First-principles data

Calculations on the (1 0 0) face of beryllium metaphosphate in C2/m, no. 12 with r2SCAN+rVV10 yield a surface energy of 0.5 J/m².
Calculations on (NH4)2InCl5·H2O in Pnma with r2SCAN+rVV10 yield a formation energy of -0.9 eV per atom.
Calculations on the (010) surface of VMn8Si2B9 in Cmcm with DFT-r2SCAN yield a work function of 4.3 eV.
With r2SCAN+rVV10, we obtain for the (1 0 0) face of intermetallic Ba₂Ga in Pnma, no. 62 a surface energy of 0.5 J/m².
Calculations on ZrGe8Si3Se24 in P1 with G0W0 with spin-orbit coupling yield a calculated band gap of 2.4 eV.
With DFT-r2SCAN, we obtain for chalcopyrite silver aluminium telluride a calculated least direct gap of 1.69 eV. Experimentally, it has a band gap of 2.3 eV.
Calculations on intermetallic ScNb₂Tc₂ in R3̄m, no. 166 with DFT-r2SCAN yield a formation energy of -0.3 eV per atom.
Calculations on Cs2SrSb4O12 in R-3 with DFT-HSE06 yield a calculated band gap of 4.6 eV.
Calculations on W2AlSi3 in P4mm with DFT-r2SCAN yield a density of 9.59 g/cm³, an energy above competing phases of 11 meV/atom, a cohesive energy of 5.86 eV/atom and a states at Fermi level of 0.32 per eV per atom.
With r2SCAN+rVV10, we obtain for the magnesium aluminum telluride MgAl₂Te₄ in I4̄, no. 82 a density of 4.32 g/cm³, an energy above competing phases of -18 meV/atom and a cohesive energy of 3.43 eV/atom.
With RPBE, we obtain for the (0001) face of barium phosphide Ba₂P in R3̄m, no. 166 an adsorption energy of whole N2 in RPBE of -0.51 eV.
With r2SCAN+rVV10, we obtain for C₂O₅F₂ in P4₁2₁2, no. 92 a formation energy of -1.0 eV per atom.
With a search for surface states (r2SCAN), we obtain for magnesium silicon arsenide in Pna2₁, no. 33 (remark: may differ on a face or cut of like energy) a calculated part of the gap that surface states fill of 0.36 eV, a calculated reach of filled surface states into the gap of 0.00 eV and a calculated reach of empty surface states into the gap of 0.36 eV.
With DFT-r2SCAN, we obtain for Pb3O2(OH)2 in P-421c a density-of-states mass of the electrons of 3.26 mₑ, a density-of-states mass of the holes of 5.36 mₑ, a mean hole mass in r2SCAN of 2.18 mₑ, an electrons' least distance to the next band, among the states near their edge of 0.00 eV, an electron mass in the lightest direction of 1.38 mₑ and an electron mass in the heaviest direction of 1.42 mₑ.
With DFT-r2SCAN, we obtain for the magnesium hafnium zirconium oxide Mg₂Hf₃Zr₂O₁₂ in P1̄, no. 2 a bulk modulus of 183 GPa.
Calculations on the platinum copper germanide Pt₁₄CuGe in P1̄, no. 2 with DFT-r2SCAN yield a bulk modulus of 255 GPa.